Calculated properties

compound  space group  system  theory  computed smallest direct gap [eV]  observed
InP  -  (110) film, about 13 Å thick, with Sb for the outermost P  GLLB-SC  0.946  -
ferroelectric orthorhombic HfO2 (100) surface  -  7.8-Å-thick slab  DFT (PBE)  4.091  bulk HfO2 (phase not stated): smallest direct gap 5.9 eV
InAl2Sb3 (11-20) surface  No. 156  8.8-Å-thick slab  PW91  1.157  -
NaCl-type MgSe  -  -  DFT-LDA  2.622  MgSe (zincblende, F-43m): band gap 4.0 eV
Ga3AlP2As2 (010) surface  No. 8  7.9-Å-thick slab  HSE06@PBE  2.261  -
KScBr4 (010) surface  No. 65  10.6-Å-thick slab  DFT (PBE)  2.558  -
BaHCl (100) surface  No. 129  10.9-Å-thick slab  HSE06@PBE  4.458  -
Si3H  No. 164  2D sheet, number of layers: 1  rev-vdW-DF2  1.407  -
3C-SiC (110) surface  No. 216  H-passivated thin film, t = 12.4 Å  HSE06@PBE  2.769  bulk SiC (3C, F-43m): smallest direct gap 5.8 eV (X5v-X1c critical point transition, assigned with band calculation, reflectivity)
MgHgSeTe  R3m  (11-20) surface, 4.4 Å film  DFT (PBE)  2.186  -
NiAs-type MgTe  No. 194  -  GLLB-SC  3.474  MgTe (F-43m): band gap 3.5 eV (quoted in the Experimental column of Table 1)
MgZn4S5 (100) surface  No. 82  8.6-Å-thick slab  DFT (PBE)  1.774  -
InGaAlP3 (11-20) surface  No. 156  5.9-Å-thick slab  WC  0.620  -
NaLiCl2 (110) surface  No. 123  5.4-Å-thick slab  DFT (PBE)  5.414  -
Pb2SSe (11-20) surface  No. 166  8.6-Å-thick slab  HSE06 hybrid DFT  1.960  bulk PbS0.5Se0.5 (alloy, Fm-3m): band gap 0.33 eV (300 K)
In2TeSe  R3m  sheet, 1 layer  DFT-LDA  1.093  -